Calculations on SrMg2Y [P4/mmm] with WC+SOC yield a near-Fermi-level density of states (DOS, window half-width ≈ 0.2 eV) of 1.060 states/eV per atom and an average Fermi velocity of 2.618 10⁵ m/s.
With LAK, we obtain for CsHgBrI2 [P21/m] (remark: doubtful: it includes the strain energy of another functional's geometry) a formation energy per atom of -1.12 eV/atom.
With M06-SX, we obtain for Cu2NiSiSe4 [Fmm2] a highest spin moment of any atom of 1.499 μ_B.
With GW (G0W0@r²SCAN), we obtain for ordered Si0.5Sn0.5 [P63mc] a computed electronic band gap of 1.01 eV.
Calculations on PtCd5 [Cmmm] (constrained to the PtAu5 lattice) with HSE06 yield a computed electronic band gap of 0.00 eV.
Calculations on Cs2SeCl4Br2 [I4/mmm] with r2SCAN yield a harmonic average of the effective mass of holes over crystal directions of 1.954 mₑ.
With PET-OMAD-S+D3(BJ) (machine-learned potential), we obtain for CaAg2S2 [P-3m1] a bulk modulus of 77 GPa.
With r²SCAN+D3(BJ)-ATM, we obtain for Ti3O [Cmmm] a volume of 13.2 A^3/atom. When Ti3O (P-31c) is measured, the volume is 13.72 Å³/atom (diffraction).
With r2SCAN, we obtain for ordered Mg0.2Zn0.8Se [I-4m2] (biaxially strained by -3% in the (001) plane) an a-axis lattice constant of 3.920 Å, a unit-cell parameter c of 29.67 Å, a theoretical density of 4.958 g/cm3, a mean nearest-neighbour (NN) spacing of 2.449 Å, a distance from magnesium to the closest atom in its first coordination shell of 2.536 Å and a maximum first-shell bond length around magnesium of 2.536 Å.
With HSE06+D3(BJ), we obtain for SnMoS3Te [P3m1] a formation energy per atom of -0.47 eV/atom.
Calculations on CrGa2Te4 [P-3m1] with TM yield a net magnetic moment μ of 0.52 μ_B/atom.
With HSE12, we obtain for NbRh2Hg [I4/mmm] (biaxially strained by +2% in the (001) plane) (remark: without LO-TO splitting) a highest optical phonon frequency at Γ of 185 cm-1.
With GW (G0W0@HSE06), we obtain for YAuSe2 [R-3m] (constrained to the YAuS2 lattice) a computed smallest valence-to-conduction band gap at the same k-point of 3.552 eV.
With SCAN, we obtain for hexagonal trisodium phosphide a harmonic average of the effective mass of holes over crystal directions of 0.442 mₑ.
Calculations on Pb2CaMoO6 [C2/m] (constrained to the Ba2CaMoO6 lattice) with PBEsol yield a lowest optical-branch frequency at the BZ center (negative for an imaginary mode) of -37.91 cm-1.
Calculations on MgZr2Rh [P4mm] with HISS yield a near-Fermi-level density of states (DOS, window half-width ≈ 0.2 eV) of 0.378 states/eV per atom and an average Fermi velocity of 4.773 10⁵ m/s.
Calculations on Hf2VW [Fm-3m] (constrained to the Nb2VW lattice) with r²SCAN+D3(BJ) yield a net magnetic moment μ of 0.70 μ_B/atom.
With HSE06, we obtain for BaLaCu2Sn2 [P-3m1] a computed electronic band gap of 0.00 eV.
With r2SCAN, we obtain for Ga7P2AsSb4 [R3m] (remark: without LO-TO splitting) a highest optical phonon frequency at Γ of 351 cm-1.
Calculations on YPtAuAg [I-4m2] (uniaxial strain ∥ [001]: +1%) with PET-OMat-S (machine-learned potential) yield a lowest optical-branch frequency at the BZ center (negative for an imaginary mode) of 87.92 cm-1.
With MACE-MPA-0 (machine-learned potential), we obtain for Pt5Ga [C2/m] (remark: without LO-TO splitting) a highest optical phonon frequency at Γ of 193 cm-1.
Calculations on InGa4P3Sb2 [R3m] with PBEsol yield a lowest optical-branch frequency at the BZ center (negative for an imaginary mode) of 36.07 cm-1.
With HSE06, we obtain for SrCa2SnO [P4/mmm] (remark: doubtful: the cell and its end members may not have kept one structure) an energy of mixing ΔE_mix (reference states: Ca3SnO and Sr3SnO, both in space group Pm-3m) of 25.28 meV per atom.
Calculations on NbCoNiAl [F-43m] (at 1.5 GPa) with PBEsol yield a lowest optical-branch frequency at the BZ center (negative for an imaginary mode) of 110.9 cm-1.